Computed values

- CaMg2Cd2 in I4/mmm: TM formation energy -0.11 eV per atom
- ZnPd5Al4 in P4/mmm: DFT-r2SCAN formation energy -0.84 eV per atom
- Ba2AlNbO6 in P4/mmm: DFT-PBEsol formation energy -3.00 eV per atom
- VSn2Se6 in R-3: mBEEF (remark: not the ground state; doubtful: it includes the strain energy of another functional's geometry) formation energy -0.31 eV per atom
- Hg4BiSb7 in P3m1: mBEEF formation energy 0.02 eV per atom
- BaSrAg2S2Se in Cm: r2SCAN+D3(BJ) (remark: doubtful: it includes the strain energy of another functional's geometry) formation energy -1.43 eV per atom
- YFe2SiP in I4mm: MACE-MPA-0 (machine-learned potential) formation energy -0.86 eV per atom
- MgTiF6 in Fm-3m: r2SCAN+D3(BJ) formation energy -3.76 eV per atom
- Au2CdSiTe4 in I-42m: PET-OMAD-S (machine-learned potential) formation energy -0.04 eV per atom
- La2YO3 in P-3m1: DFT-HSE06 (remark: doubtful: it includes the strain energy of another functional's geometry) formation energy -2.90 eV per atom
- NaKSe in R-3m: DFT-PBEsol formation energy -0.65 eV per atom
- ordered Cs0.5Rb0.5VN2 in F-43m: DFT-r2SCAN formation energy -0.96 eV per atom
- VCuPd2 in I-4m2: DFT-PBEsol formation energy -0.17 eV per atom
- Zr2TiC in P-6m2: BEEF-vdW formation energy -0.43 eV per atom
- Sc2BiSbO8 in Immm: MACE-MPA-0 (machine-learned potential) formation energy -2.31 eV per atom
- Y2PtAl3 in R-3m: DFT-r2SCAN formation energy -0.88 eV per atom
- GaNbO4 in Cmcm: DFT-r2SCAN formation energy -2.43 eV per atom
- CeTaSbO in P4/nmm: DFT-PBEsol formation energy -1.66 eV per atom
- W7Ge in Pm-3: DFT-PBEsol formation energy 0.13 eV per atom
- D022 TiAl3: vdW-DF (remark: doubtful: it includes the strain energy of another functional's geometry) formation energy -0.39 eV per atom [experiment: formation enthalpy = -148 kJ/mol (at 298 K, by direct reaction calorimetry)]
- MgHg2S3 in P3m1: DFT (LDA) (remark: doubtful: it includes the strain energy of another functional's geometry) formation energy -0.65 eV per atom
- SrCaAg2 in Fm-3m: DFT-HSE06 formation energy -0.23 eV per atom
- HfNbF6 in Fm-3m: SevenNet-l3i5 (machine-learned potential) formation energy -3.11 eV per atom
- TiAuIn in F-43m: DFT-PBEsol formation energy -0.32 eV per atom
- CdRuPdIn in F-43m: MS2 (remark: doubtful: it includes the strain energy of another functional's geometry) formation energy -0.13 eV per atom
- ordered Mg0.2Cd0.4Hg0.4S in Imm2: DFT (LDA) (remark: doubtful: it includes the strain energy of another functional's geometry) formation energy -0.66 eV per atom
- CuAl2Se3Br in Cm: DFT-r2SCAN formation energy -0.92 eV per atom
- Sc4O in Pm-3m: DFT-PBEsol formation energy -1.16 eV per atom
- ordered Rb0.5K0.5ZnP in P-3m1: DFT (LDA) formation energy -0.42 eV per atom
- WMn2Si in Fm-3m: DFT-r2SCAN formation energy -0.14 eV per atom
- SrAuSF in P4/nmm: BEEF-vdW formation energy -1.99 eV per atom
- BaLa2Zn3 in P4/mmm: PET-MAD-S 1.6 (machine-learned potential) formation energy -0.27 eV per atom